Simulation summary

zircon-type dysprosium orthovanadate by hybrid DFT (HSE06) -> calculated E_g 3.90 eV; vs expt.: band gap 3.65 eV (powder, diffuse reflectance)
ordered MoS0.25Te1.75 in P1, no. 1, neutral vacant Mo site (Va_Mo) (site 4 of 4), 24-atom host supercell by r²SCAN+rVV10 -> average displacement of first-nearest-neighbor atoms away from the defect site -0.029 Å, greatest distance moved by any host atom 0.486 Å
LaCoC in P42/mmc, no. 131 by hybrid DFT (HSE06) -> DOS near E_F (about ±0.4 eV) 0.402 states/eV per atom
LaScPt2Ge2 in P-3m1, no. 164 by DFT (PBEsol) -> elastic stiffness constant C33 162.3 GPa, elastic stiffness constant C44 47.78 GPa, Poisson's ratio (Hill) 0.302, speed of sound (longitudinal, polycrystalline) 4.409 km/s, isotropic aggregate V_S 2.349 km/s, Debye temperature from elastic constants 291.0 K
Mg4ScRh5 in P4/mmm, no. 123 by DFT (r2SCAN) -> mean atomic volume 15.1 Å^3/atom
SnO2 in Fd-3m, (001) surface, 9.0 Å film by HSE06@PBE -> calculated E_g 2.66 eV; vs expt.: bulk SnO2 (rutile, P42/mnm): band gap 3.7 eV (0 K)
ordered ScSe0.5S0.5 in P63/mmc, no. 194 by SCAN+rVV10 -> DOS near E_F (about ±0.4 eV) 0.396 states/eV per atom
Nb2Pd(1 0 0) surface in Fmmm, no. 69, film thickness 7.2 Å by mBEEF (remark: doubtful: it includes the strain energy of another functional's geometry) -> surface formation energy 2.27 J/m^2
MoCo5(10-10) surface in P-62m, no. 189, film thickness 15.1 Å by DFT (PBEsol) -> magnetic moment 0.73 μB per atom
cementite-type Cr3C(0 0 1) surface, film thickness 8.9 Å by DFT (r2SCAN) -> surface formation energy 3.03 J/m^2
LaGeI in P-3m1, no. 164 by rVV10 -> mean atomic volume 33.3 Å^3/atom
FePt3Ni2 in Cmmm, no. 65 by DFT (PBEsol) -> DOS near E_F (about ±0.4 eV) 1.218 states/eV per atom, spin polarization near the Fermi level -30.72 %, largest single-site spin moment (m_max) 3.046 μB